DFT results

[DFT-r2SCAN] Ba2MnZn2As2O2 (I4/mmm), (118) surface: electron work function = 2.81 eV
[DFT-r2SCAN] trigonal Hf₆CO (No. 163), (2-1-12) surface plane: electron work function = 3.97 eV
[DFT-r2SCAN] orthorhombic Sc₅Sn (No. 65), (131) surface plane: electron work function = 3.68 eV
[DFT-r2SCAN] Ti3NbC2 (R-3m), (0001) surface: electron work function = 4.59 eV
[DFT-r2SCAN] orthorhombic Sc₂TaC₃ (No. 71), (114) surface plane: electron work function = 3.37 eV
[r²SCAN+rVV10] La2Ni2Ir (Immm), (011) surface, no spin: electron work function = 2.67 eV
[DFT-PBEsol] cubic HoIn (No. 221), (110) surface plane: electron work function = 3.69 eV
[DFT-r2SCAN] cubic TiIr₇ (No. 225), (110) surface plane: electron work function = 4.81 eV
[r²SCAN+rVV10] CaRhIn (Pnma), (112) surface: electron work function = 3.66 eV
[r²SCAN+rVV10] cubic LaNi₄Bi₁₂ (No. 204), (310) surface plane, ISPIN = 1: electron work function = 4.14 eV
[DFT-r2SCAN] tetragonal Mg₄CdTl₃ (No. 123), (103) surface plane: electron work function = 3.82 eV
[r²SCAN+rVV10] Ta2VSe2S4 (C2/m), (001) surface: electron work function = 5.56 eV
[r²SCAN+rVV10] monoclinic Au₂TlBi₂ (No. 12), (100) surface plane: electron work function = 3.92 eV
[DFT-PBEsol] C49 zirconium disilicide, (131) surface plane: electron work function = 4.27 eV; vs measured: ZrSi2 (Cmcm): work function 3.95 eV
[RPBE] orthorhombic SrRhSn₄ (No. 63), (041) surface plane: electron work function = 3.63 eV
[DFT-r2SCAN] monoclinic Y₄In₂O (No. 11), (10-1) surface plane: electron work function = 3.48 eV
[DFT-r2SCAN] orthorhombic Nb₃W₂B₆ (No. 65), (131) surface plane: electron work function = 4.46 eV
[DFT-r2SCAN] monoclinic Ba₄Pd (No. 10), (001) surface plane: electron work function = 2.32 eV
[DFT-r2SCAN] Ti2CO (R-3m), (10-14) surface: electron work function = 2.71 eV
[DFT-r2SCAN] orthorhombic Hf₂AlSi₂ (No. 71), (110) surface plane: electron work function = 4.31 eV
[DFT-r2SCAN] A15 trivanadium silicide, (111) surface plane: electron work function = 3.94 eV; vs measured: V3Si (A15 (beta-tungsten structure), Pm-3n): work function 4.4 eV ((001) face, previous measurement quoted)
[DFT-r2SCAN] cubic Cr₃RhN (No. 221), (310) surface plane: electron work function = 3.99 eV
[DFT-r2SCAN] tetragonal Th₃Si₂ (No. 127), (100) surface plane: electron work function = 2.92 eV
[DFT-r2SCAN] tetragonal PrCo₂As₂ (No. 139), (103) surface plane: electron work function = 3.99 eV
[DFT-r2SCAN] cubic Ru₂MoAl (No. 225), (110) surface plane: electron work function = 4.73 eV
[DFT-r2SCAN] tetragonal ErPt₂Si₂ (No. 139), (101) surface plane: electron work function = 3.57 eV
[DFT-r2SCAN] orthorhombic Ca₃Ga₁₁ (No. 71), (123) surface plane: electron work function = 3.85 eV
[r²SCAN+rVV10] tetragonal Y₅Al₃C₄ (No. 127), (110) surface plane: electron work function = 3.67 eV
[DFT-r2SCAN] tetragonal Ni₃Pd (No. 139), (112) surface plane: electron work function = 4.76 eV
[DFT-r2SCAN] trigonal diniobium carbide (No. 164), (0001) surface plane: electron work function = 4.62 eV
[DFT-r2SCAN] tetragonal Ti₅GeSi₂ (No. 140), (112) surface plane: electron work function = 3.44 eV
[DFT-PBEsol] monoclinic HfZr₅N₅ (No. 12), (101) surface plane: electron work function = 2.69 eV